DFT results

Calculations on AgHfRhSn (space group F4̄3m) with BLYP yield an electronic DOS in a window of about ±0.2 eV centered on the Fermi energy of 0.385 states/eV per atom and an average v_F of 3.323 10⁵ m/s.
Calculations on C14H8S6 (space group P21/c) (at 2 GPa) with r2SCAN+D4 yield a m_e* of 1.86 m₀.
With DD-PBE0, we obtain for GaB2N2As (space group Fmm2) a theoretical min. direct gap of 1.695 eV.
Calculations on InB4P3N2 (space group R3m) with DFT-LDA (remark: doubtful: it includes the strain energy of another functional's geometry) yield a ΔE_f of -0.29 eV atom⁻¹.
Calculations on GeLuSi (space group Cmcm) with r2SCAN meta-GGA yield a ΔE_f of -0.56 eV atom⁻¹.
Calculations on Se₂Ta (space group Fmm2) (-2% (010) biaxial strain) with r2SCAN+D3(BJ) yield an electronic DOS in a window of about ±0.2 eV centered on the Fermi energy of 0.760 states/eV per atom, an average v_F of 2.761 10⁵ m/s, a strain-induced change in total energy of 12.85 meV per atom and a mean in-plane stress (negative in compression) of -4.765 GPa.
Calculations on ordered Mg₀.₂₅Hg₀.₇₅S (space group R3m) with HSE06 hybrid DFT yield a theoretical min. direct gap of 0.971 eV.
With DFT (PBEsol), we obtain for Cu₂Ir₂Ru₃ (space group R3̄m) an electronic DOS in a window of about ±0.2 eV centered on the Fermi energy of 0.850 states/eV per atom, a Voigt–Reuss–Hill shear modulus of 152.0 GPa, a polycrystalline Young's modulus (Hill) of 387.8 GPa, an elastic modulus C11 of 578.4 GPa, an elastic modulus C12 of 182.7 GPa and an elastic modulus C13 of 147.2 GPa.
With DFT (PBEsol), we obtain for Ag₃P₁₁ (space group Cm) a V/N of 19.9 Å^3/atom. In experiments on it, the volume is 20.31 Å³/atom (diffraction).
With DFT (PBEsol), we obtain for Lu2O3 (space group Cmcm) a V/N of 12.4 Å^3/atom. When Lu2O3 (I213) is measured, the volume is 14.02 Å³/atom (diffraction).
Calculations on ordered TiSe₀.₅S₀.₅ (space group P3̄m1) with DFT (PBEsol) yield an electronic DOS in a window of about ±0.4 eV centered on the Fermi energy of 0.600 states/eV per atom.
Calculations on Br₆K₂Pb (space group I4/m) with r2SCAN meta-GGA yield a strong optical absorption onset E_onset at 10 μm⁻¹ of 1.566 eV, an optical reflectivity at a wavelength of 589 nm of 14.98 %, a refractive index n (λ = 589 nm) of 1.693, a k (589 nm) of 0.844, a refractive index n (λ = 193 nm) of 2.406 and a k (193 nm) of 0.878.
Calculations on TaRh (space group Pmma) with AM05 (remark: doubtful: it includes the strain energy of another functional's geometry) yield a ΔE_f of -0.43 eV atom⁻¹.
Calculations on N₂O₈SrTi (space group C2/c) with r2SCAN meta-GGA yield a hole eff. mass (directional harmonic avg.) of 1.616 m₀.
With DFT-LDA, we obtain for InSc3STe5 (space group Cm) (remark: doubtful: the gap is so narrow that the bands may be crossed or inverted) a theoretical band-gap energy of 0.11 eV.
Calculations on B11 TiAu (space group P4/nmm) (-2% biaxial strain in the (001) plane) with r2SCAN meta-GGA yield an electronic DOS in a window of about ±0.2 eV centered on the Fermi energy of 0.463 states/eV per atom, an average v_F of 4.495 10⁵ m/s and a mean in-plane stress (negative in compression) of -3.150 GPa.